We ran LDA on MgCd2Zn3Te6 (P3m1) and found that its CBM effective mass is 0.08 m_e. We ran HSE06 on In3Ga2P2Sb3 (C2) ((010) in-plane biaxial strain of +0.8%) and found that its theoretical lowest direct bandgap is 0.783 eV. When LiSrAs (P4/nmm) is calculated with GAM (remark: doubtful), the εs is 22.7. When Mg6SO3Se2 (P1) (at 3 gigapascals) is calculated with GW (G0W0 from HSE06), the theoretical Eg is 4.84 eV. When Na3AgCl3Br (Pm-3m) is calculated with PBEsol, the ΔHf is -1.44 eV/atom. We ran HSE06 on BaZn2As2 (P4/mmm) and found that its average volume per atom is 22.6 A^3/atom. Measurements on BaZn2As2 (Pnma) find a volume of 23.19 Å³/atom (diffraction). When Pt4Pd6LiCu (I4/mmm) is calculated with LDA (remark: doubtful: it includes the strain energy of another functional's geometry), the ΔHf is -0.08 eV/atom. When Zn8SeTe7 (P3m1) is calculated with r2SCAN, the CBM effective mass is 0.18 m_e.